DFT results

tetragonal intermetallic ZrTiZn (P4/nmm) / r²SCAN (remark: metallic, and in good metals electrons carry most of the heat) / electronic thermal conductivity κ_e at 300 K estimated using the Wiedemann-Franz law: 9.6 W m-1 K-1 / bulk modulus divided by modulus of rigidity: 2.46 / longitudinal wave speed c_L: 5.06 km s⁻¹ / shear sound velocity: 2.60 km s⁻¹ / Debye velocity: 2.91 km s⁻¹ / T_D: 330 K / lower limit of lattice thermal conductivity: 0.83 W m-1 K-1
tetragonal cobalt nickel zinc nitride (CoNi2ZnN) (P4/mmm) / r²SCAN (remark: metallic, and in good metals electrons carry most of the heat) / Wiedemann–Franz estimate of the electron thermal conductivity in PBEsol at 300 K: 16 W m-1 K-1 / bulk modulus divided by modulus of rigidity: 2.28 / longitudinal wave speed c_L: 6.38 km s⁻¹ / shear sound velocity: 3.36 km s⁻¹ / Debye velocity: 3.75 km s⁻¹ / T_D: 512 K / lower limit of lattice thermal conductivity: 1.5 W m-1 K-1
tetragonal intermetallic Y2Mg (P4/mmm) / r²SCAN (remark: metallic, and in good metals electrons carry most of the heat) / electronic thermal conductivity κ_e at 300 K estimated using the Wiedemann-Franz law: 6.5 W m-1 K-1 / bulk modulus divided by modulus of rigidity: 1.90 / longitudinal wave speed c_L: 4.35 km s⁻¹ / shear sound velocity: 2.42 km s⁻¹ / Debye velocity: 2.69 km s⁻¹ / T_D: 259 K / lower limit of lattice thermal conductivity: 0.53 W m-1 K-1
rhombohedral intermetallic Sr2LaAl9 (R-3m) / r²SCAN (remark: metallic, and in good metals electrons carry most of the heat) / electronic thermal conductivity κ_e at 300 K estimated using the Wiedemann-Franz law: 20 W m-1 K-1 / bulk modulus divided by modulus of rigidity: 1.53 / longitudinal wave speed c_L: 5.73 km s⁻¹ / shear sound velocity: 3.39 km s⁻¹ / Debye velocity: 3.75 km s⁻¹ / T_D: 401 K / lower limit of lattice thermal conductivity: 0.90 W m-1 K-1
cubic scandium tin nitride (Sc3SnN) (Pm-3m) / r²SCAN (remark: metallic, and in good metals electrons carry most of the heat) / electronic thermal conductivity κ_e at 300 K estimated using the Wiedemann-Franz law: 22 W m-1 K-1 / bulk modulus divided by modulus of rigidity: 1.40 / longitudinal wave speed c_L: 6.69 km s⁻¹ / shear sound velocity: 4.05 km s⁻¹ / Debye velocity: 4.48 km s⁻¹ / T_D: 513 K / lower limit of lattice thermal conductivity: 1.2 W m-1 K-1
tetragonal intermetallic SrLa2Ag3 (P4/mmm) / r²SCAN (remark: metallic, and in good metals electrons carry most of the heat) / electronic thermal conductivity κ_e at 300 K estimated using the Wiedemann-Franz law: 19 W m-1 K-1 / bulk modulus divided by modulus of rigidity: 2.41 / longitudinal wave speed c_L: 3.21 km s⁻¹ / shear sound velocity: 1.66 km s⁻¹ / Debye velocity: 1.86 km s⁻¹ / T_D: 181 K / lower limit of lattice thermal conductivity: 0.39 W m-1 K-1
tetragonal intermetallic V2CuGa (P4/mmm) / r²SCAN (remark: metallic, and in good metals electrons carry most of the heat) / electronic thermal conductivity κ_e at 300 K estimated using the Wiedemann-Franz law: 44 W m-1 K-1 / bulk modulus divided by modulus of rigidity: 2.38 / longitudinal wave speed c_L: 5.50 km s⁻¹ / shear sound velocity: 2.85 km s⁻¹ / Debye velocity: 3.20 km s⁻¹ / T_D: 401 K / lower limit of lattice thermal conductivity: 1.1 W m-1 K-1
hexagonal intermetallic YNi3Ga2 (P6/mmm) / r²SCAN (remark: metallic, and in good metals electrons carry most of the heat) / electronic thermal conductivity κ_e at 300 K estimated using the Wiedemann-Franz law: 33 W m-1 K-1 / bulk modulus divided by modulus of rigidity: 2.15 / longitudinal wave speed c_L: 5.44 km s⁻¹ / shear sound velocity: 2.92 km s⁻¹ / Debye velocity: 3.26 km s⁻¹ / T_D: 396 K / lower limit of lattice thermal conductivity: 1.0 W m-1 K-1
cubic tungsten silicide (WSi) (P2_13) / r²SCAN (remark: metallic, and in good metals electrons carry most of the heat) / electronic thermal conductivity κ_e at 300 K estimated using the Wiedemann-Franz law: 8.9 W m-1 K-1 / bulk modulus divided by modulus of rigidity: 1.75 / longitudinal wave speed c_L: 5.98 km s⁻¹ / shear sound velocity: 3.41 km s⁻¹ / Debye velocity: 3.79 km s⁻¹ / T_D: 464 K / lower limit of lattice thermal conductivity: 1.2 W m-1 K-1
tetragonal lanthanum nickel phosphide (La2Ni3P4) (P-4m2) / r²SCAN (remark: metallic, and in good metals electrons carry most of the heat) / electronic thermal conductivity κ_e at 300 K estimated using the Wiedemann-Franz law: 15 W m-1 K-1 / bulk modulus divided by modulus of rigidity: 1.63 / longitudinal wave speed c_L: 5.99 km s⁻¹ / shear sound velocity: 3.48 km s⁻¹ / Debye velocity: 3.86 km s⁻¹ / T_D: 450 K / lower limit of lattice thermal conductivity: 1.1 W m-1 K-1
tetragonal intermetallic RuRh3 (P4/mmm) / r²SCAN (remark: metallic, and in good metals electrons carry most of the heat) / electronic thermal conductivity κ_e at 300 K estimated using the Wiedemann-Franz law: 95 W m-1 K-1 / bulk modulus divided by modulus of rigidity: 1.66 / longitudinal wave speed c_L: 6.55 km s⁻¹ / shear sound velocity: 3.78 km s⁻¹ / Debye velocity: 4.20 km s⁻¹ / T_D: 523 K / lower limit of lattice thermal conductivity: 1.4 W m-1 K-1; vs measured: Rh0.75Ru0.25 (alloy, Fm-3m): Debye temperature 396.9 K (calorimetric, from 1.4 to 4.2 K data, low-temperature specific heat)
Heusler ScPd2Sn (Fm-3m) / r²SCAN (remark: metallic, and in good metals electrons carry most of the heat) / electronic thermal conductivity κ_e at 300 K estimated using the Wiedemann-Franz law: 16 W m-1 K-1 / bulk modulus divided by modulus of rigidity: 3.66 / longitudinal wave speed c_L: 4.58 km s⁻¹ / shear sound velocity: 2.05 km s⁻¹ / Debye velocity: 2.31 km s⁻¹ / T_D: 265 K / lower limit of lattice thermal conductivity: 0.72 W m-1 K-1; vs measured: Debye temperature 277 K (cubic L21 Heusler, ceramic, calorimetric, relaxation calorimetry)